DFT results

Crystal & Symmetry & Method & Volume [Å³ per atom] & experimental value \\
\hline
Y3Mg5 & Cmmm, #65 & r2SCAN meta-GGA & 26.5 & - \\
ScCo2Al & Pmma, #51 & r2SCAN meta-GGA & 15.0 & - \\
Y4ZnIn3 & P4/mmm & r2SCAN meta-GGA & 25.4 & - \\
lithium gallium hydride (LiGaH4) & Cmcm, #63 & r2SCAN meta-GGA & 11.2 & - \\
La4Ni2Zn3 & C2/m & r2SCAN meta-GGA & 23.1 & - \\
CrCoPt2 & P4/mmm & r2SCAN meta-GGA & 13.9 & volume = 13.66 Å³/atom (diffraction) \\
CaBe2Ge2-type SrPd2Sb2 & - & r2SCAN meta-GGA & 23.5 & - \\
Sr4ScTi3O12 & Im-3m, #229 & r2SCAN meta-GGA & 12.4 & - \\
FrKMnBr4 & P21/m, #11 & r2SCAN+U+rVV10 & 35.6 & - \\
AgSbSe2 & I41/amd & r2SCAN meta-GGA & 23.8 & - \\
MgZrZnGa & Pmmm, #47 & r2SCAN meta-GGA & 17.7 & - \\
Na2CaSnTe4 & P2/m, #10 & r2SCAN+rVV10 & 30.9 & - \\
SrBi7Ti6O24 & P1 & r2SCAN meta-GGA & 12.9 & - \\
Pd2RhSe4 & P-1 & r2SCAN meta-GGA & 19.4 & - \\
Sc5MgPt6 & Immm, #71 & r2SCAN meta-GGA & 17.4 & - \\
La2Ni3Al5 & Ibam, #72 & r2SCAN meta-GGA & 18.1 & - \\
SrCe2O4 & Pnma & r2SCAN+U & 16.3 & - \\
Ba2Au5In3 & P-4m2 & r2SCAN meta-GGA & 26.2 & - \\
Tl2Cd2UO6 & C2/m, #12 & r2SCAN meta-GGA & 17.4 & - \\
YInBi2 & P4/mmm, #123 & r2SCAN+rVV10 & 28.7 & - \\
YAuTe2 & Amm2, #38 & r2SCAN+rVV10 & 26.9 & - \\
LaAg2F6 & C2/m, #12 & r2SCAN meta-GGA & 14.8 & - \\
La3PuO7 & Cmcm, #63 & r2SCAN+U & 16.1 & - \\
Cs2BaPu2O7 & I4/mmm, #139 & r2SCAN+U & 18.8 & - \\
Y2SeS & R3m, #160 & r2SCAN meta-GGA & 22.7 & - \\
NiPdZnGa & P4mm & r2SCAN meta-GGA & 13.0 & - \\
YCuAuGe2 & I-4m2, #119 & r2SCAN meta-GGA & 18.2 & - \\
VMn5Ga2 & I4/mmm, #139 & r2SCAN meta-GGA & 14.3 & - \\
Ti2MnCo & P4/mmm, #123 & r2SCAN meta-GGA & 13.0 & - \\
SmIr2P2 & P4/nmm, #129 & r2SCAN meta-GGA & 16.3 & - \\
Tl4CaU3O12 & Im-3m, #229 & r2SCAN meta-GGA & 16.3 & - \\
TiV2W & Fm-3m, #225 & r2SCAN meta-GGA & 15.0 & - \\